Simulation summary

crystal  symmetry  system  experimental value  functional  remark  volume [Å3/atom]
orthorhombic NiGe  -  -  volume = 13.40 Å³/atom (diffraction)  CHGNet 0.3.0 (machine-learned potential)  -  13.7
Pb2Sn2Se3Te  P4/mmm  -  -  DFT (LDA)  -  27.8
ZnO  P63mc  -  -  DFT-PBE  -  12.3
SiO2  C2/c  -  volume = 17.22 Å³/atom (diffraction)  DFT-PBE  -  15.6
CrCa2O2Cl2  I4/mmm  -  -  DFT-PBEsol  not the ground state  16.1
ZrSnSrBaO6  F-43m  -  -  MACE-MPA-0 (machine-learned potential)  -  14.6
Ge2Sn  I-4m2  -  -  rVV10  -  28.9
PtCo3Fe4  P4/mmm  under biaxial strain of -2% in the (100) plane  -  DFT-PBE  -  12.1
PdNi  P-3m1  -  -  PET-OMat-S (machine-learned potential)  -  13.3
ZrGeO4  P-4m2  -  ZrGeO4 (I41/a): volume = 10.41 Å³/atom (diffraction)  PW91  -  11.0
CsCl-type RuAl  -  -  volume = 13.39 Å³/atom (diffraction)  DFT-PBE  -  13.5
MgZn2O3  P3m1  P3m1 order with 33% unlike pairs  -  DFT-PBE  -  12.3
MnKCsF6  F-43m  -  -  MACE-MPA-0 (machine-learned potential)  -  18.9
Al2GaInS5O  P1  under biaxial strain of -3% in the (001) plane  -  DFT-PBEsol  -  18.0
BiTiLa2O6  R3  -  -  DFT-PBE  -  16.5
Sc2PbS4  Pnma  +1.2% biaxial strain in the (001) plane  unstrained Sc2PbS4 (Pnma): volume = 21.40 Å³/atom (diffraction)  DFT-PBEsol  -  21.3